Simulation summary

formula; space group; theory; mean atomic volume [Å^3/atom]; lab value
rhombohedral La2PdAuO6 (lanthanum palladium gold oxide); R-3; r²SCAN; 13; -
tetragonal Cu-Al compound CuAl2; I4/mmm; HSE; 15; CuAl2 (I4/mcm): volume = 14.96 Å³/atom (diffraction)